Computed values

[LDA] monoclinic tritin tetroxide (Sn3O4) in P21/c, no. 14, Br substituting for O (Br_O) (site 1 of 2), 1 in 16: calculated widest gap near the Fermi level = 1.206 eV, calculated gap between filled and empty levels = 0.000 eV [measured: Sn3O4 (P21/c): band gap 2.61 eV (nanostructure, diffuse reflectance)]
[WC] rhombohedral Sr3Lu4O9 in R3, no. 146: calculated widest gap near the Fermi level = 3.310 eV, calculated gap between filled and empty levels = 3.310 eV
[HSE06] orthorhombic LiH2AsOF6 in Imma, no. 74, Mg substituting for Li (Mg_Li), 1 in 4: calculated widest gap near the Fermi level = 4.010 eV, calculated gap between filled and empty levels = 1.744 eV, net spin moment of the cell = 1 μB, largest spin moment on one atom = 0.255 μB
[r2SCAN+D3(BJ)] Cd2HfSnO6 in R3, neutral O vacancy (site 2 of 2), 30-atom cell (remark: doubtful: a label or description may not fit the structure that was computed): calculated widest gap near the Fermi level = 1.655 eV, calculated gap between filled and empty levels = 1.655 eV
[PBE0] tetragonal Ga2S2Te in I41md, no. 109, Bi substituting for S (Bi_S), 1 in 16: calculated widest gap near the Fermi level = 1.585 eV, calculated gap between filled and empty levels = 1.383 eV, net spin moment of the cell = 1 μB, largest spin moment on one atom = 0.160 μB
[PBEsol] 2H-barium nickelate in P63/mmc, no. 194, Ti substituting for Ni (Ti_Ni), 1 in 6: calculated widest gap near the Fermi level = 1.172 eV, calculated gap between filled and empty levels = 1.172 eV
[HSE12+SOC] orthorhombic HfTiGe2O8 in Pmmm, no. 47, S substituting for O (S_O) (next to 1 Ge and 2 Ti), 6.25% S: calculated widest gap near the Fermi level = 2.451 eV, calculated gap between filled and empty levels = 2.451 eV
[B3PW91] orthorhombic Zn3STe2 in C222, no. 21: calculated widest gap near the Fermi level = 1.500 eV, calculated gap between filled and empty levels = 1.500 eV
[LDA] trigonal Hf2ZrTiS8 in P3m1, no. 156: calculated widest gap near the Fermi level = 0.386 eV, calculated gap between filled and empty levels = 0.386 eV
[optPBE-vdW] α-cesium antimony chloride in P-3m1, no. 164, Hg substituting for Sb (Hg_Sb), 1 in 4: calculated widest gap near the Fermi level = 2.015 eV, calculated gap between filled and empty levels = 0.000 eV [measured: undoped Cs3Sb2Cl9 (P-3m1): optical gap 2.86 eV (295 K, UV-vis absorption)]
[HSE06] monoclinic yttrium niobate, Li substituting for Nb (Li_Nb), 1 in 8 (remark: doubtful): calculated widest gap near the Fermi level = 2.651 eV [measured: undoped YNbO4 (C2/c): optical gap 4.3 eV (luminescence excitation spectrum)]
[HSE06] tetragonal Ga2AlN3 in P-4m2, no. 115: calculated widest gap near the Fermi level = 3.741 eV, calculated gap between filled and empty levels = 3.741 eV [measured: Ga2AlN3 (alloy, P63mc): band gap 4.09 eV (film, photoluminescence peak)]
[LDA] monoclinic Ga2Al3P3Sb2 in Cm, no. 8, Sn substituting for Sb (Sn_Sb) (site 2 of 2), 1 in 6: calculated widest gap near the Fermi level = 0.222 eV, calculated gap between filled and empty levels = 0.000 eV
[HSE06] InAl3P4 in P-4m2: calculated widest gap near the Fermi level = 2.226 eV, calculated gap between filled and empty levels = 2.226 eV
[WC] orthorhombic Li2FeAlO4 in Pmn21, no. 31: calculated widest gap near the Fermi level = 1.579 eV, calculated gap between filled and empty levels = 1.579 eV
[HSE06] Sr3Bi2 in R-3c, Se substituting for Bi, 1 in 12: calculated widest gap near the Fermi level = 0.556 eV, calculated gap between filled and empty levels = 0.000 eV